Calculated properties

PBEsol run on Cs2KMoBr6 (space group Fm-3m) finished: average volume per atom = 35.7 Å³/atom
HSE06+D3 run on trigonal AlHgSF (space group #156) finished: average volume per atom = 24.4 Å³/atom
r2SCAN run on cubic OsSrCs2O6 (space group #225) finished: average volume per atom = 16.9 Å³/atom
SCAN run on chalcopyrite zinc germanium phosphide (space group #122), (001) plane strained biaxially by -1.5% finished: average volume per atom = 19.5 Å³/atom [measured: unstrained ZnGeP2 (I-42d): volume = 20.05 Å³/atom (diffraction)]
MACE-MPA-0 (machine-learned potential) run on AgCuIn2S4 (space group I-4) finished: average volume per atom = 23.6 Å³/atom
LDA run on rhombohedral AlY2C (space group #166) finished: average volume per atom = 20.4 Å³/atom
SOGGA run on Ti5Ir (space group Cmmm) finished: average volume per atom = 15.6 Å³/atom
r2SCAN run on orthorhombic B3AlP3As (space group #25) finished: average volume per atom = 14.1 Å³/atom
r2SCAN run on trigonal Al3NPAs (space group #156) finished: average volume per atom = 17.6 Å³/atom
PBEsol run on orthorhombic HgMgTe2 (space group #31), at 1 gigapascals finished: average volume per atom = 33.1 Å³/atom
r²SCAN+SOC run on Ta2Al3Si (space group Fmmm) finished: average volume per atom = 20.1 Å³/atom
PET-MAD-S 1.6 (machine-learned potential) run on hexagonal Al3AgIr2Zr3 (space group #189) finished: average volume per atom = 17.6 Å³/atom